r2SCAN's bands fitted to HSE06's (with spin-orbit coupling) run on Sr2HfZrN4 [R-3m, #166], temperature: 300, bands: hse06, carriers: electrons, doping: 19 finished: band gap used in the calculation (HSE06 with spin-orbit coupling) = 1.13 eV
Boltzmann equation in PET-MAD, on a structure that the potential relaxed and DFT didn't run on MgSnP2 [I-42d], temperature: 300 finished: average κL at 300 K (MLIP, BTE) = 16.25 W/(m K), highest principal lattice thermal conductivity at 300 K from the Peierls–Boltzmann equation with a machine-learned force field = 17.06 W/(m K), smallest eigenvalue of κ_lat (ML potential, phonon BTE, T = 300 K) = 15.84 W/(m K), ratio of maximum to minimum directional lattice thermal conductivity at 300 K from the Boltzmann transport equation with a machine learning interatomic potential = 1.08, isotopically pure mean κL at 300 K (MLIP, BTE) = 17.07 W/(m K), average phonon linewidth as a percentage of frequency at 300 K from a BTE calculation with a machine learning potential (MLP) = 0.74 %
r²SCAN run on calcium gallate (CaGa2O4) [Fd-3m, #227] finished: E_form = -2.36 eV per atom
the Bethe-Salpeter equation (on r2SCAN's bands) run on Se6O11F2 [C2, #5] finished: S1 exciton binding energy (BSE) = 1.463 eV, E(first bright exciton) − E(S1) = 0.000 meV, splitting between the lowest singlet and the first non-dark singlet = 0.000 meV, singlet–triplet energy gap ΔEST = 638.1 meV
HSE run on InAl3P4 [Pmn21, #31] finished: average volume per atom = 21.7 Å³/atom
r²SCAN run on La6Ni3Pd3P16S [P-43n, #218], (210) facet, no spin finished: surface energy = 1.13 J/m^2
r²SCAN run on Ti2V2W3Zn [P4mm] finished: density = 11.16 g/cm³, cohesive energy of the solid = 5.60 eV per atom, electronic density of states at the Fermi level N(EF) = 0.875 per eV per atom
r²SCAN run on HfMnNi4Ga2 [R-3m, #166], (11-20) facet finished: WF = 4.37 eV
r²SCAN run on Li5Lu3HfPt12Be51 [Pmm2, #25] finished: magnetic moment = 0.00 μ_B/atom
r²SCAN run on Nb4CAs3 [P63/mmc, #194] finished: magnetic moment = 0.00 μ_B/atom
r2SCANh run on Ge9Si [I-4, #82] finished: average volume per atom = 22.3 Å³/atom
r²SCAN run on Mo3Si4 [I4/mmm, #139], (103) facet finished: surface energy = 2.50 J/m^2
r2SCAN+U run on K2Cu3(SeO3)4 [P-1, #2] finished: E_form = -1.13 eV per atom
GGA-PBEsol run on InSnF6 [R-3, #148] finished: magnetic moment = 0.00 μ_B/atom
r²SCAN run on Co5Be3GeSi [R3m, #160] finished: E_form = -0.33 eV per atom
r2SCAN+rVV10 run on ZnAl2SnP4 [I-4, #82], temperature: 300 finished: r2SCAN BTE lattice thermal conductivity along c at 300 K = 30.90 W/(m K)
r²SCAN run on lead metaniobate (PbNb2O6) [C2/c, #15] finished: average volume per atom = 13.2 Å³/atom; vs experiment: PbNb2O6 (R3m): volume = 13.62 Å³/atom (diffraction)
r²SCAN run on CoNiBe2 [Pmc21, #26], (012) facet finished: surface energy = 2.52 J/m^2
r2SCAN+rVV10 run on Ba3MgTe2S3 [P-62m, #189], (21-30) facet (remark: may be polar) finished: surface energy = 0.51 J/m^2
ensemble Monte Carlo (on r2SCAN's valleys corrected by HSE06) run on BeGeP2 [I-42d] finished: electron drift velocity at 20 kV/cm = 0.71 10⁷ cm/s
HSE run on Mg2GaSbN4 [I-42m, #121] finished: calculated lowest direct bandgap = 2.45 eV, calculated Eg^SOC = 2.45 eV
r²SCAN run on La5Si3O13 [P63/m, #176], (10-10) facet finished: surface energy = 0.53 J/m^2
HSE run on GaAlP2 [P-4m2, #115] finished: average volume per atom = 20.4 Å³/atom
HSE06, of the electrons alone, at long wavelengths run on Ga3BN4 [Cm, #8] finished: n_max − n_min = 0.044, index of refraction = 2.266